First-principles data

## monoclinic LiLaO2 (P21/c)
r2SCAN meta-GGA results
formation enthalpy: -3.0 eV atom⁻¹

## monoclinic Ag3F8 (P21/c)
r2SCAN meta-GGA results
formation enthalpy: -1.2 eV atom⁻¹

## cubic ordered AlAs0.75P0.25 (P-43m)
r2SCAN meta-GGA results
formation enthalpy: -0.7 eV atom⁻¹

## monoclinic RbNaZrS3 (C2/c)
r²SCAN+rVV10 results
formation enthalpy: -1.7 eV atom⁻¹

## In4As3Te (I-42m)
r²SCAN+rVV10 results
formation enthalpy: -0.3 eV atom⁻¹

## trigonal LuSnSbO6 (P312)
r2SCAN meta-GGA results
formation enthalpy: -2.2 eV atom⁻¹

## triclinic ordered In0.25Ga1.75O3 (P-1)
r2SCAN meta-GGA results
formation enthalpy: -2.1 eV atom⁻¹

## orthorhombic BaPdS2 (Cmcm)
r2SCAN meta-GGA results
formation enthalpy: -1.4 eV atom⁻¹

## tetragonal MnGa2 (P4/mmm)
r2SCAN meta-GGA results
formation enthalpy: -0.2 eV atom⁻¹

## hexagonal KLiBeH4 (P63)
r2SCAN meta-GGA results
formation enthalpy: -0.4 eV atom⁻¹

## trigonal CdPdSeO6 (P-31c)
r²SCAN+rVV10 results
formation enthalpy: -0.8 eV atom⁻¹

## Dy2Sn2O7 (Fd-3m)
HSE06 hybrid DFT results
formation enthalpy: -2.7 eV atom⁻¹
experiment: formation enthalpy -3072 kJ/mol (drop solution calorimetry with the oxides' enthalpies)

## chalcopyrite magnesium silicon phosphide (I-42d)
DFT-LDA results
formation enthalpy: -0.4 eV atom⁻¹

## monoclinic Pb2TiO(SeO3)2ClF (P21)
r²SCAN+rVV10 results
formation enthalpy: -1.8 eV atom⁻¹

## Ag2SnF7 (C2/c)
r²SCAN+rVV10 results
formation enthalpy: -2.0 eV atom⁻¹

## trigonal Ti3C2H (P-3m1)
r2SCAN meta-GGA results
formation enthalpy: -0.8 eV atom⁻¹

## tetragonal YAgTe2 (P-421m)
r²SCAN+rVV10 results
formation enthalpy: -1.1 eV atom⁻¹

## tetragonal AgHg2AlS4 (I-42m)
r2SCAN meta-GGA results
formation enthalpy: -0.6 eV atom⁻¹

## tetragonal Li4WO5 (I4)
r2SCAN meta-GGA results
formation enthalpy: -2.4 eV atom⁻¹

## tetragonal Fe3Co4 (I4/mmm)
r2SCAN meta-GGA results
formation enthalpy: -0.2 eV atom⁻¹

## orthorhombic Ca2PF (Pmmn)
r2SCAN meta-GGA results
formation enthalpy: -2.4 eV atom⁻¹

## orthorhombic MnAlB (Cmcm)
r2SCAN meta-GGA results
formation enthalpy: -0.3 eV atom⁻¹

## tetragonal LaBiOSe2 (P4/nmm)
vdW-DF3-opt2 results
formation enthalpy: -1.8 eV atom⁻¹

## Sr5Ga2 (C2/c)
r2SCAN meta-GGA results
formation enthalpy: -0.3 eV atom⁻¹

## orthorhombic Cu2SnTeS2 (Cmc21)
r2SCAN meta-GGA results
formation enthalpy: -0.3 eV atom⁻¹

## K2Ga3 (I4/mmm)
r2SCAN meta-GGA results
formation enthalpy: -0.2 eV atom⁻¹

## orthorhombic MgSe2O5 (magnesium diselenite) (Pbcn)
r2SCAN meta-GGA results
formation enthalpy: -1.4 eV atom⁻¹

## orthorhombic Sm2PdO4 (Cmce)
r2SCAN meta-GGA results
formation enthalpy: -2.9 eV atom⁻¹

## orthorhombic CaZrO3 (Pnma)
r2SCAN meta-GGA results
formation enthalpy: -3.6 eV atom⁻¹
experiment: formation enthalpy -1765.2 kJ/mol (298 K)

## orthorhombic Al2VO5 (Cmcm)
r²SCAN+U results
formation enthalpy: -3.0 eV atom⁻¹

## ScHfSi2 (Amm2)
r2SCAN meta-GGA results
formation enthalpy: -0.8 eV atom⁻¹

## triclinic SrZr(PO4)2 (P-1)
r2SCAN meta-GGA results
formation enthalpy: -3.1 eV atom⁻¹